orthorhombic GeSiO4 in Cmmm, orthorhombic, substitutional Ga on the Si site (GaSi), 1 out of 8
functional: DFT (r2SCAN)
lattice constant a: 6.093 Å
lattice constant b: 6.124 Å
lattice constant c: 2.790 Å
mean distance from the doped site to its 6 nearest neighbours: 1.930 Å
change in volume per atom: 1.716 %

CdZnSe2 in P3m1
functional: DFT-PBE
lattice constant a: 4.207 Å
lattice constant c: 6.955 Å
density: 5.230 g/cm³
mean distance to the nearest neighbour: 2.538 Å
shortest distance between two atoms: 2.483 Å

orthorhombic NbWAl6 in Cmmm, orthorhombic, substitutional Sn on the Al site (SnAl) (site 1 of 3), 1 out of 24
functional: DFT-PBEsol
lattice constant a: 5.411 Å
lattice constant b: 8.456 Å
lattice constant c: 5.424 Å
mean distance from the doped site to its 12 nearest neighbours: 2.867 Å
change in volume per atom: 1.626 %

trigonal Mg2ZnO3 in P-3m1, trigonal, +3% biaxial strain in the (0001) plane ({111} of the parent cubic lattice)
functional: DFT-PBEsol
lattice constant a: 3.086 Å
lattice constant c: 7.192 Å

tetragonal Li2CaSiO4 in I-42m, tetragonal, substitutional Ge on the Si site (GeSi), 1 out of 4
functional: DFT-PBEsol
lattice constant a: 5.047 Å
lattice constant c: 6.481 Å
mean distance from the doped site to its 4 nearest neighbours: 1.762 Å
change in volume per atom: 1.529 %

In6N5P in P3m1
functional: DFT-PBEsol
lattice constant a: 3.612 Å
lattice constant c: 17.91 Å

O3-type NaCrS2 in R-3m, P substituting for S, 12.5% P
functional: DFT (r2SCAN)
lattice constant a: 3.605 Å
lattice constant c: 19.09 Å
mean distance from the doped site to its 3 nearest neighbours: 2.362 Å
change in volume per atom: 0.714 %

trigonal CdZn3O4 in P3m1, trigonal
functional: DFT-PBE
lattice constant a: 3.348 Å
lattice constant c: 11.01 Å

orthorhombic NiCuO4 in Imma, orthorhombic
functional: DFT-PBEsol
lattice constant a: 5.510 Å
lattice constant b: 5.714 Å
lattice constant c: 8.088 Å
density: 4.857 g/cm³
mean distance to the nearest neighbour: 1.857 Å
shortest distance between two atoms: 1.846 Å

cubic BaSrMgTeO6 in F-43m, cubic, substitutional N on the O site (NO), with 16.7% nitrogen
functional: DFT-PBEsol
lattice constant a: 8.066 Å
mean distance from the doped site to its 2 nearest neighbours: 2.050 Å
change in volume per atom: 1.917 %

trigonal VSn3S8 in P-3m1, trigonal, ultrathin sheet, 1L
functional: PBE+D3(BJ)
lattice constant a: 7.198 Å

trigonal Sn4C3Ge in P3m1, trigonal
functional: DFT-PBE
lattice constant a: 3.738 Å
lattice constant c: 12.75 Å
density: 6.279 g/cm³
mean distance to the nearest neighbour: 2.267 Å
shortest distance between two atoms: 2.212 Å

B20 CoSi, substitutional Bi on the Si site (BiSi), 1 out of 16
functional: DFT-PBE
lattice constant a: 4.492 Å
mean distance from the doped site to its 13 nearest neighbours: 2.694 Å
change in volume per atom: 4.343 %

hexagonal MoSiC2 in P63mc, hexagonal, substitutional Ta on the Mo site (TaMo), with 5.56% tantalum
functional: DFT-PBE
remark: doubtful: the cells may differ in a second way, such as a distortion that only some of them made, so their differences needn't come from the stated change
lattice constant a: 3.119 Å
lattice constant c: 11.17 Å
mean distance from the doped site to its 4 nearest neighbours: 2.100 Å
change in volume per atom: 0.269 %

monoclinic InGa2Al2N5 in Cm, monoclinic
functional: DFT-PBEsol
lattice constant a: 16.75 Å
lattice constant b: 3.204 Å
lattice constant c: 4.531 Å
β of the conventional cell: 105.7 °

C15 CaAl2, substitutional In on the Al site (InAl), 1 out of 16
functional: DFT-PBEsol
lattice constant a: 7.975 Å
mean distance from the doped site to its 6 nearest neighbours: 2.886 Å
change in volume per atom: 1.434 %

MoSe2 in Cm
functional: PBE+D3(BJ)
lattice constant a: 5.688 Å
lattice constant b: 3.284 Å
lattice constant c: 6.605 Å
density: 7.135 g/cm³
mean distance to the nearest neighbour: 2.528 Å
mean distance from Se to its 3 nearest neighbours: 2.528 Å
measured: MoSe2 (P63/mmc): density = 6.9 g/cm³

tetragonal LiSr2CoN2 in P42/mnm, tetragonal, substitutional Ca on the Li site (CaLi), 1 out of 4
functional: DFT-PBE
lattice constant a: 5.503 Å
lattice constant c: 7.320 Å
mean distance from the doped site to its 2 nearest neighbours: 2.239 Å
change in volume per atom: 3.543 %

LiZnPS4 in I-4
functional: DFT (r2SCAN)
lattice constant a: 5.760 Å
lattice constant c: 8.971 Å
measured: a = 5.738, c = 8.914 Å (diffraction)

zinc-blende CdS
functional: DFT-PBEsol
lattice constant a: 5.837 Å
measured: a = 5.82 Å (zincblende, 300 K)

tetragonal IrPdGe in P4/nmm, tetragonal, substitutional Al on the Ge site (AlGe), 1 out of 8
functional: DFT (r2SCAN)
lattice constant a: 3.903 Å
lattice constant c: 6.214 Å
mean distance from the doped site to its 5 nearest neighbours: 2.489 Å
change in volume per atom: -0.039 %

trigonal TiSiC2 in P3m1, trigonal
functional: DFT-PBE
lattice constant a: 3.211 Å
lattice constant c: 21.21 Å

famatinite Cu3SbS4 in I-42m, tetragonal
functional: DFT (r2SCAN)
lattice constant a: 5.371 Å
lattice constant c: 10.74 Å
measured: a = 5.384, c = 10.77 Å (famatinite, tetragonal)

cubic Cu2O in Pn-3m, cubic
functional: DFT-PBEsol
lattice constant a: 4.232 Å
density: 6.270 g/cm³
mean distance to the nearest neighbour: 1.832 Å
shortest distance between two atoms: 1.832 Å
measured: a = 4.2 Å (cubic), density = 6 g/cm³ (293 to 298 K)